[DD-RSH-CAM] monoclinic C2H6N4Se2 (P2_1/c, monoclinic), P = 4.5 GPa: computed direct gap Eg,dir = 2.480 eV
[PBE0] tetragonal SiGe (I-4, tetragonal): computed direct gap Eg,dir = 2.499 eV
[hybrid DFT (HSE06)] tetragonal barium chromate (BaCrO4) (I4_1/a, tetragonal), P = 2.5 GPa: computed direct gap Eg,dir = 4.196 eV, hole eff. mass (directional harmonic avg.) = 2.235 m_0 [measured: BaCrO4 (Pnma) at ambient pressure: band gap = 2.63 eV (powder, UV-visible diffuse reflectance)]
[GW (G0W0 from PBE)] C5H4Br2OS2 (C2/c): computed direct gap Eg,dir = 4.404 eV
[HSE06+D3] XeF4 (I4/m): computed direct gap Eg,dir = 5.395 eV
[LDA (VWN)] Rb2NbVS4 (P-6m2) (remark: doubtful: the gap is so narrow that the bands may be crossed or inverted): computed direct gap Eg,dir = 0.416 eV
[DD-RSH-CAM] monoclinic C4H3As3 (Pc, monoclinic): computed direct gap Eg,dir = 3.762 eV
[DFT (r2SCAN)] thoreaulite (SnTa2O6), under uniaxial strain of +1% in the [010] direction: computed direct gap Eg,dir = 2.481 eV